Simulation summary

* indium phosphide [R-3m, No. 166]: PBE polycrystalline shear modulus in the Voigt-Reuss-Hill approximation 30.50 GPa, Young's modulus E in the Hill approximation 76.85 GPa, elastic stiffness c11 96.32 GPa, elastic stiffness c12 32.44 GPa, elastic stiffness c13 23.31 GPa; vs lab value: InP (F-43m): shear modulus 34 GPa, Young's modulus 86 GPa
* KScGa8 [C2/m, No. 12]: PET-OMat-S (machine-learned potential) polycrystalline shear modulus in the Voigt-Reuss-Hill approximation 19.35 GPa, Young's modulus E in the Hill approximation 51.01 GPa, isotropic Poisson ratio (VRH) 0.318, aggregate compressional wave velocity V_P 3.748 km s⁻¹, polycrystalline transverse sound velocity 1.936 km s⁻¹, Debye temperature (elastic) 235.2 K
* Cd3SSeTe [Imm2, No. 44]: Stillinger-Weber (force field) polycrystalline shear modulus in the Voigt-Reuss-Hill approximation 27.72 GPa, Young's modulus E in the Hill approximation 70.27 GPa, isotropic Poisson ratio (VRH) 0.267, aggregate compressional wave velocity V_P 3.961 km s⁻¹, polycrystalline transverse sound velocity 2.232 km s⁻¹, Debye temperature (elastic) 241.6 K
* ordered Cd0.5Zn0.5P2 [F222, No. 22], lattice fixed to that of CdZnAs4: PBE polycrystalline shear modulus in the Voigt-Reuss-Hill approximation 19.45 GPa, Young's modulus E in the Hill approximation 45.18 GPa, isotropic Poisson ratio (VRH) 0.162, aggregate compressional wave velocity V_P 3.730 km s⁻¹, polycrystalline transverse sound velocity 2.369 km s⁻¹
* Y6ScInN8 [C2/m]: SevenNet-l3i5+D3(BJ) (machine-learned potential) polycrystalline shear modulus in the Voigt-Reuss-Hill approximation 101.8 GPa, Young's modulus E in the Hill approximation 254.3 GPa
* Ta2AuCu [Pmmm, No. 47]: MACE-MPA-0 (machine-learned potential) polycrystalline shear modulus in the Voigt-Reuss-Hill approximation 59.63 GPa, Young's modulus E in the Hill approximation 162.0 GPa, isotropic Poisson ratio (VRH) 0.359, aggregate compressional wave velocity V_P 4.127 km s⁻¹, polycrystalline transverse sound velocity 1.937 km s⁻¹, Debye temperature (elastic) 256.2 K
* HgBa2CoO4 [P4/mmm, No. 123]: MACE-MPA-0 (machine-learned potential) polycrystalline shear modulus in the Voigt-Reuss-Hill approximation 22.09 GPa, Young's modulus E in the Hill approximation 58.78 GPa, elastic stiffness c11 108.7 GPa, elastic stiffness c12 47.58 GPa, elastic stiffness c13 42.39 GPa, elastic stiffness c33 61.70 GPa
* ordered Ba0.5Sr0.5F2 [R-3m, No. 166]: PET-MAD-S 1.6 (machine-learned potential) polycrystalline shear modulus in the Voigt-Reuss-Hill approximation 30.80 GPa, Young's modulus E in the Hill approximation 79.99 GPa, elastic stiffness c11 104.9 GPa, elastic stiffness c12 46.99 GPa, elastic stiffness c13 45.17 GPa, elastic stiffness c33 111.0 GPa
* CsTlCl2 [P-3m1, No. 164]: PET-MAD-S 1.6 (machine-learned potential) polycrystalline shear modulus in the Voigt-Reuss-Hill approximation 6.57 GPa, Young's modulus E in the Hill approximation 17.50 GPa, elastic stiffness c11 21.81 GPa, elastic stiffness c12 13.88 GPa, elastic stiffness c13 13.85 GPa, elastic stiffness c33 30.88 GPa
* pyrochlore Lu2Zr2O7: PBEsol polycrystalline shear modulus in the Voigt-Reuss-Hill approximation 95.40 GPa, Young's modulus E in the Hill approximation 243.6 GPa, elastic stiffness c11 331.8 GPa, elastic stiffness c12 107.1 GPa, elastic stiffness c44 85.52 GPa
* SnSi3C2Ge2 [P3m1]: MACE-MPA-0 (machine-learned potential) polycrystalline shear modulus in the Voigt-Reuss-Hill approximation 18.83 GPa, Young's modulus E in the Hill approximation 52.54 GPa, elastic stiffness c11 165.6 GPa, elastic stiffness c12 60.77 GPa, elastic stiffness c13 47.68 GPa, elastic stiffness c33 121.0 GPa
* Ga4AsN3 [P-43m, No. 215]: vdW-DF-cx polycrystalline shear modulus in the Voigt-Reuss-Hill approximation 66.44 GPa, Young's modulus E in the Hill approximation 168.0 GPa, elastic stiffness c11 176.5 GPa, elastic stiffness c12 90.02 GPa, elastic stiffness c44 88.63 GPa
* wurtzite GaN [P63mc]: GFN1-xTB (tight binding) polycrystalline shear modulus in the Voigt-Reuss-Hill approximation 52.91 GPa, Young's modulus E in the Hill approximation 134.4 GPa, elastic stiffness c11 175.4 GPa, elastic stiffness c12 64.31 GPa, elastic stiffness c13 49.34 GPa, elastic stiffness c33 201.1 GPa; vs lab value: shear modulus 118 GPa, Young's modulus 295 GPa (nanoindentation), C11 390 GPa (wurtzite), C12 145 GPa (298 K), C13 106 GPa (wurtzite, single crystal, bulk), C33 398 GPa (single crystal, 300 K)
* half-Heusler VFeSb, lattice fixed to that of NbFeSb: r2SCAN polycrystalline shear modulus in the Voigt-Reuss-Hill approximation 51.42 GPa, Young's modulus E in the Hill approximation 124.7 GPa, elastic stiffness c11 161.0 GPa, elastic stiffness c12 27.80 GPa, elastic stiffness c44 43.21 GPa
* ordered Cd0.5Hg0.5SnS2 [P3m1, No. 156]: PET-OMat-S (machine-learned potential) (remark: doubtful: it relaxed to a cell whose proportions differ from the given one's by over 8%) polycrystalline shear modulus in the Voigt-Reuss-Hill approximation 6.30 GPa, Young's modulus E in the Hill approximation 17.59 GPa, elastic stiffness c11 54.72 GPa, elastic stiffness c12 47.45 GPa, elastic stiffness c13 15.93 GPa, elastic stiffness c33 25.80 GPa
* ordered Sc0.5Ga0.5N [P3m1, No. 156], lattice fixed to that of InGaN2: MACE-MPA-0 (machine-learned potential) polycrystalline shear modulus in the Voigt-Reuss-Hill approximation 44.91 GPa, Young's modulus E in the Hill approximation 115.0 GPa, elastic stiffness c11 163.0 GPa, elastic stiffness c12 55.18 GPa, elastic stiffness c13 46.14 GPa, elastic stiffness c33 164.9 GPa
* CdI2-type hafnium diselenide: vdW-DF-cx polycrystalline shear modulus in the Voigt-Reuss-Hill approximation 29.45 GPa, Young's modulus E in the Hill approximation 70.21 GPa, elastic stiffness c11 124.6 GPa, elastic stiffness c12 25.16 GPa, elastic stiffness c13 9.89 GPa
* lead scandium niobate [Amm2, No. 38], lattice fixed to that of Pb2InNbO6: MACE-MPA-0 (machine-learned potential) polycrystalline shear modulus in the Voigt-Reuss-Hill approximation 31.08 GPa, Young's modulus E in the Hill approximation 80.88 GPa
* Fe2Co2BC [Pm, No. 6]: PET-OMat-S (machine-learned potential) polycrystalline shear modulus in the Voigt-Reuss-Hill approximation 76.42 GPa, Young's modulus E in the Hill approximation 205.1 GPa
* Al6C3P2 [R-3m, No. 166]: MACE-MPA-0 (machine-learned potential) polycrystalline shear modulus in the Voigt-Reuss-Hill approximation 45.36 GPa, Young's modulus E in the Hill approximation 121.2 GPa, elastic stiffness c11 171.3 GPa, elastic stiffness c12 92.04 GPa, elastic stiffness c13 78.04 GPa, elastic stiffness c33 297.0 GPa
* PbSrNb2O6 [P4/mmm, No. 123]: SevenNet-0 (machine-learned potential) polycrystalline shear modulus in the Voigt-Reuss-Hill approximation 59.14 GPa, Young's modulus E in the Hill approximation 158.9 GPa, isotropic Poisson ratio (VRH) 0.343, aggregate compressional wave velocity V_P 5.961 km s⁻¹, polycrystalline transverse sound velocity 2.911 km s⁻¹, Debye temperature (elastic) 406.7 K
* ordered GaP0.5As0.25Sb0.25 [R3m, No. 160], lattice fixed to that of In4P2AsSb: PBEsol (remark: doubtful) polycrystalline shear modulus in the Voigt-Reuss-Hill approximation 22.72 GPa, Young's modulus E in the Hill approximation 48.86 GPa, elastic stiffness c11 49.31 GPa, elastic stiffness c12 10.03 GPa, elastic stiffness c13 1.09 GPa, elastic stiffness c33 49.90 GPa
* Sc2InHf2N5 [R-3m, No. 166]: MACE-MPA-0 (machine-learned potential) polycrystalline shear modulus in the Voigt-Reuss-Hill approximation 61.32 GPa, Young's modulus E in the Hill approximation 160.7 GPa, elastic stiffness c11 335.7 GPa, elastic stiffness c12 103.0 GPa, elastic stiffness c13 46.11 GPa, elastic stiffness c33 241.9 GPa
* In2GaSb3 [I-4m2, No. 119]: PET-MAD-S 1.6 (machine-learned potential) polycrystalline shear modulus in the Voigt-Reuss-Hill approximation 23.70 GPa, Young's modulus E in the Hill approximation 60.26 GPa, elastic stiffness c11 79.66 GPa, elastic stiffness c12 17.94 GPa, elastic stiffness c13 33.69 GPa, elastic stiffness c33 65.54 GPa